Simulation summary

tetragonal Na₂HgGeS₄ (I-42m)
functional: r2SCAN meta-GGA
average volume per atom: 25.1 Å³/atom

Ti3In2 (R-3m)
functional: PET-OMat-S (machine-learned potential)
average volume per atom: 19.1 Å³/atom

tetragonal Hf₄MoCN₄ (I4mm)
functional: MACE-MPA-0 (machine-learned potential)
average volume per atom: 11.6 Å³/atom

hexagonal hafnium disulfide (P-6m2)
functional: r2SCAN+D3(BJ)
average volume per atom: 22.7 Å³/atom

SiC (P-3m1)
functional: DFT-LDA
average volume per atom: 10.5 Å³/atom
expt.: SiC (R3m): volume = 10.35 Å³/atom (diffraction)

trigonal rubidium lithium iridium chloride (RbLiIrCl₆) (P-31m)
functional: r2SCAN meta-GGA
average volume per atom: 25.6 Å³/atom

La2BiSbO4Te2 (Amm2)
functional: r2SCAN meta-GGA
average volume per atom: 20.8 Å³/atom

monoclinic potassium thallium oxide (KTlO) (C2/m), ε_[010] = -1.2%, uniaxial
functional: WC
average volume per atom: 23.2 Å³/atom
expt.: unstrained KTlO (C2/m): volume = 23.41 Å³/atom (diffraction)

monoclinic rubidium copper gold oxide (Rb₄CuAu₃O₈) (Cm), pressurized to 1 GPa
functional: HSE06 hybrid DFT
average volume per atom: 20.7 Å³/atom

hexagonal intermetallic LaHgPb (P6₃mc)
functional: LAK
average volume per atom: 32.0 Å³/atom

monoclinic zinc molybdenum oxide (Zn₂MoO₄) (C2/c), ε_[010] = +2.4%, uniaxial
functional: r2SCAN meta-GGA
average volume per atom: 13.5 Å³/atom

orthorhombic barium disilicide, pressurized to 2 GPa
functional: DFT (PBEsol)
average volume per atom: 26.6 Å³/atom
expt.: BaSi2 (Pnma) at ambient pressure: volume = 29.03 Å³/atom (diffraction)

TiBi (Pm-3m)
functional: MACE-MPA-0 (machine-learned potential)
average volume per atom: 22.2 Å³/atom

tetragonal strontium yttrium iron oxide (SrYFe₂O₅) (P4/mmm)
functional: r2SCAN meta-GGA
average volume per atom: 12.2 Å³/atom

monoclinic strontium sulfite (P2₁/m)
functional: r2SCAN meta-GGA
average volume per atom: 14.1 Å³/atom

Ag (R-3m)
functional: PET-OMAD-S (machine-learned potential)
average volume per atom: 16.6 Å³/atom
expt.: Ag (Fm-3m): volume = 17.05 Å³/atom (293 K, diffraction)

trigonal Ca₃Al₃Si₂TaO₁₄ (P321)
functional: r2SCAN meta-GGA
average volume per atom: 11.9 Å³/atom

hexagonal titanium palladium germanide (TiPdGe) (P-6m2)
functional: DFT-LDA
average volume per atom: 14.7 Å³/atom
expt.: TiPdGe (P-62m): volume = 15.52 Å³/atom (293 K, diffraction)

tetragonal germanium disulfide (P4₂/nmc), pressurized to 1 GPa
functional: PBEsol+D3(BJ)
remark: doubtful: it relaxed to a cell whose proportions differ from the given one's by over 8%
average volume per atom: 20.3 Å³/atom
expt.: GeS2 (I-42d) at ambient pressure: volume = 22.88 Å³/atom (diffraction)

tetragonal intermetallic Mg₂Sc₂Co (I4/mmm), pressurized to 4 GPa
functional: DFT-LDA
average volume per atom: 17.6 Å³/atom

orthorhombic indium gallium aluminum antimonide (In₂GaAlSb₄) (Amm2), (001) in-plane biaxial strain of +1%
functional: DFT (PBEsol)
average volume per atom: 32.0 Å³/atom

orthorhombic gallium oxide (Pbcn)
functional: DFT (PBEsol)
average volume per atom: 9.5 Å³/atom
expt.: Ga2O3 (C2/m): volume = 10.44 Å³/atom (273 K, diffraction)

InGaCdO4 (R3m)
functional: r2SCAN+D3(BJ)
average volume per atom: 12.6 Å³/atom

orthorhombic intermetallic Ta₄MnRu (Pmmn)
functional: r2SCAN meta-GGA
average volume per atom: 16.0 Å³/atom